Calculated properties

Compound; Symmetry; Case; Theory; Remark; Result; experiment
Ga3Al2PAs4; R3m; -2.4% uniaxial strain along [11-20]; hybrid DFT (HSE06); -; "lattice constant a 3.985 Å; lattice constant c 49.04 Å; density 4.457 g/cm³; mean distance to the nearest neighbour 2.414 Å; shortest distance from Al to its first shell of neighbours 2.429 Å; longest distance from Al to its first shell of neighbours 2.460 Å"; -
ordered InP0.6As0.4; C2, no. 5; -; DFT (r2SCAN); -; "lattice constant a 13.38 Å; lattice constant b 5.986 Å; lattice constant c 9.462 Å; density 5.060 g/cm³; mean distance to the nearest neighbour 2.576 Å; β of the conventional cell 135.0 °"; -
Cs2SrF4; I4/mmm, no. 139; at 2 GPa; hybrid DFT (HSE06); -; "lattice constant a 4.679 Å; lattice constant c 14.74 Å; density 4.419 g/cm³; mean distance to the nearest neighbour 2.482 Å; shortest distance from F to its first shell of neighbours 2.339 Å; longest distance from F to its first shell of neighbours 2.385 Å"; -
ordered Ba0.5Sr0.5Te; P4/mmm, no. 123; -2% strain applied along the [001] axis; DFT (r2SCAN); -; "lattice constant a 4.892 Å; lattice constant c 6.763 Å; density 4.926 g/cm³; mean distance to the nearest neighbour 3.381 Å; shortest distance from Sr to its first shell of neighbours 3.381 Å; longest distance from Sr to its first shell of neighbours 3.459 Å"; -
Hf2SnS2Se4; P3m1; -; r²SCAN+D3(BJ); -; "lattice constant a 3.728 Å; lattice constant c 18.34 Å; density 6.438 g/cm³; mean distance to the nearest neighbour 2.625 Å"; -
YAgO2; P63/mmc; at 8 GPa; DFT (r2SCAN); -; "lattice constant a 3.414 Å; lattice constant c 12.28 Å; density 6.130 g/cm³; mean distance to the nearest neighbour 2.075 Å; shortest distance from Y to its first shell of neighbours 2.232 Å; longest distance from Y to its first shell of neighbours 2.232 Å"; -
Rh3Pd; I4/mmm; -; DFT (r2SCAN); -; "lattice constant a 3.822 Å; lattice constant c 7.661 Å; density 12.32 g/cm³; mean distance to the nearest neighbour 2.703 Å"; -
SrLaAsS; R3m; -; hybrid DFT (HSE06); -; "lattice constant a 4.346 Å; lattice constant c 21.21 Å; density 4.790 g/cm³; mean distance to the nearest neighbour 3.034 Å"; -
GeSiC; P3m1, no. 156; -3% strain applied along the [0001] axis; DFT (r2SCAN); -; "lattice constant a 3.384 Å; lattice constant c 8.413 Å; density 4.487 g/cm³; mean distance to the nearest neighbour 1.956 Å; shortest distance from Ge to its first shell of neighbours 1.955 Å; longest distance from Ge to its first shell of neighbours 2.049 Å"; -
PbSnSSe; P2/m, no. 10; +0.8% isotropic strain within the (010) plane; DFT (r2SCAN); -; "lattice constant a 7.407 Å; lattice constant b 4.216 Å; lattice constant c 7.410 Å; density 6.652 g/cm³; mean distance to the nearest neighbour 2.987 Å; shortest distance from S to its first shell of neighbours 2.970 Å"; -
SnGe2Te3; Cm, no. 8; -; DFT (PBEsol); -; "lattice constant a 7.395 Å; lattice constant b 12.81 Å; lattice constant c 4.282 Å; density 6.411 g/cm³; mean distance to the nearest neighbour 2.856 Å; mean distance from Ge to its 6 nearest neighbours 3.011 Å"; -
Ta4GaAlC2; P-6m2, no. 187; -; DFT (r2SCAN); -; "lattice constant a 3.088 Å; lattice constant c 13.77 Å; density 12.34 g/cm³; mean distance to the nearest neighbour 2.339 Å"; -
NiAgIn4; P4/mmm; -; DFT (r2SCAN); -; "lattice constant a 4.419 Å; lattice constant c 6.642 Å; density 8.013 g/cm³; mean distance to the nearest neighbour 2.706 Å; shortest distance from Ni to its first shell of neighbours 2.676 Å; longest distance from Ni to its first shell of neighbours 2.676 Å"; -
ordered AlAs0.2Sb0.8; I-4, no. 82; at 0.5 GPa; DFT (r2SCAN); -; "lattice constant a 9.584 Å; lattice constant c 6.064 Å; density 4.155 g/cm³; mean distance to the nearest neighbour 2.569 Å; shortest distance from Sb to its first shell of neighbours 2.657 Å; longest distance from Sb to its first shell of neighbours 2.671 Å"; -
NS; P21/c, no. 14; at 6 GPa; HSE06+D3; doubtful: a label or description may not fit the structure that was computed; "lattice constant a 4.225 Å; lattice constant b 4.363 Å; lattice constant c 6.492 Å"; NS (P21/c): a = 4.485, b = 3.767, c = 8.452 Å (143 K, on the paper's own axes)
ordered RhGa0.25Al0.75; P4/mmm, no. 123; -; DFT (r2SCAN); -; "lattice constant a 4.218 Å; lattice constant c 5.968 Å; density 8.792 g/cm³; mean distance to the nearest neighbour 2.582 Å"; -
Zr3S5Se; R3, no. 146; -; r²SCAN+rVV10; -; "lattice constant a 6.396 Å; lattice constant c 17.81 Å; density 4.049 g/cm³; mean distance to the nearest neighbour 2.578 Å"; -
Zn5S3SeTe; Imm2, no. 44; -; DFT (r2SCAN); -; "lattice constant a 3.966 Å; lattice constant b 3.966 Å; lattice constant c 27.78 Å; density 4.786 g/cm³; mean distance to the nearest neighbour 2.393 Å"; -
Fe2O3; R-3c, no. 167; -; DFT (r2SCAN); doubtful: the run may have ended in a false, metastable or unconverged electronic or spin state; "lattice constant a 4.778 Å; lattice constant c 13.11 Å; density 6.136 g/cm³; mean distance to the nearest neighbour 1.889 Å"; a = 5.034, c = 13.744 Å (powder XRD), density 5.3 g/cm³ (haematite, specific gravity)
MgHg2Zn3S6; P3m1, no. 156; at 2 GPa; hybrid DFT (HSE06); -; "lattice constant a 3.930 Å; lattice constant c 19.47 Å; density 5.190 g/cm³; mean distance to the nearest neighbour 2.379 Å; shortest distance from S to its first shell of neighbours 2.324 Å; longest distance from S to its first shell of neighbours 2.507 Å"; -
Ga2S2Se; Cc, no. 9; -; DFT (r2SCAN); -; "lattice constant a 11.38 Å; lattice constant b 6.635 Å; lattice constant c 7.212 Å; density 4.026 g/cm³; β of the conventional cell 121.1 °"; -
RhF3; R-3c, no. 167; -; DFT (r2SCAN); -; "lattice constant a 4.883 Å; lattice constant c 13.60 Å; density 5.671 g/cm³; mean distance to the nearest neighbour 1.982 Å; mean distance from Rh to its 6 nearest neighbours 1.982 Å"; a = 4.874, c = 13.579 Å (diffraction)
MgCdHg3S5; R3m, no. 160; -; hybrid DFT (HSE06); -; "lattice constant a 4.153 Å; lattice constant c 50.61 Å; density 5.924 g/cm³; mean distance to the nearest neighbour 2.526 Å"; -
KSnF3; P21/m, no. 11; -; DFT (r2SCAN); -; "lattice constant a 4.311 Å; lattice constant b 5.903 Å; density 3.622 g/cm³; mean distance to the nearest neighbour 2.198 Å; β of the conventional cell 90.21 °; mean distance from Sn to its 4 nearest neighbours 2.130 Å"; -
ordered ScP0.25As0.75; Cmmm, no. 65; -; DFT (r2SCAN); -; "lattice constant a 7.691 Å; lattice constant b 10.88 Å; lattice constant c 3.841 Å; density 4.503 g/cm³; mean distance to the nearest neighbour 2.704 Å; shortest distance from As to its first shell of neighbours 2.718 Å"; -
half-Heusler ScAuSn; F-43m, no. 216; at 6 GPa; DFT (PBEsol); -; "lattice constant a 6.304 Å; density 9.560 g/cm³; mean distance to the nearest neighbour 2.730 Å; shortest distance from Au to its first shell of neighbours 2.730 Å; longest distance from Au to its first shell of neighbours 2.730 Å; change in volume -5.049 %"; ScAuSn (F-43m) at ambient pressure: a = 6.419 Å (diffraction)
ordered PbSi0.5Ge1.5; Cm, no. 8; at 4 GPa; DFT (r2SCAN); -; "lattice constant a 13.81 Å; lattice constant b 4.180 Å; lattice constant c 5.974 Å; density 7.028 g/cm³; mean distance to the nearest neighbour 2.460 Å; shortest distance from Ge to its first shell of neighbours 2.356 Å"; -
stannite Cu2HgSnSe4; I-42m, no. 121; -; DFT (r2SCAN); -; "lattice constant a 5.864 Å; lattice constant c 11.48 Å; density 6.411 g/cm³; mean distance to the nearest neighbour 2.473 Å; shortest distance from Hg to its first shell of neighbours 2.685 Å; longest distance from Hg to its first shell of neighbours 2.685 Å"; a = 5.83 Å, density 6.531 g/cm³ (stannite, 300 K, X-ray)
Ba2CuO2Cl; R-3m, no. 166; -; hybrid DFT (HSE06); -; "lattice constant a 4.258 Å; lattice constant c 28.77 Å; density 4.473 g/cm³; mean distance to the nearest neighbour 2.312 Å; mean distance from Cu to its 2 nearest neighbours 1.801 Å"; a = 4.264, c = 28.57 Å (diffraction)
ordered In0.5Ga0.5P; P3m1, no. 156; -; DFT (r2SCAN); -; "lattice constant a 4.000 Å; lattice constant c 6.620 Å; density 4.461 g/cm³; mean distance to the nearest neighbour 2.413 Å; shortest distance from Ga to its first shell of neighbours 2.362 Å; longest distance from Ga to its first shell of neighbours 2.426 Å"; -
hexagonal diamond Si; P63/mmc, no. 194; -0.75% isotropic strain within the (0001) plane; DFT (r2SCAN); -; "lattice constant a 3.801 Å; lattice constant c 6.352 Å; density 2.348 g/cm³; mean distance to the nearest neighbour 2.339 Å; shortest distance from Si to its first shell of neighbours 2.339 Å; longest distance from Si to its first shell of neighbours 2.367 Å"; "unstrained Si (Fd-3m): density 2.33 g/cm³ (bulk); unstrained Si (Si(IV), hexagonal hP4, P63/mmc): a = 3.8, c = 6.28 Å (293 K, metastable phase)"
La3AlO; Pm-3m; -; DFT (r2SCAN); -; "lattice constant a 5.039 Å; density 5.967 g/cm³; mean distance to the nearest neighbour 2.728 Å; shortest distance from O to its first shell of neighbours 2.519 Å; longest distance from O to its first shell of neighbours 2.519 Å"; a = 5.032 Å (X-ray powder diffraction)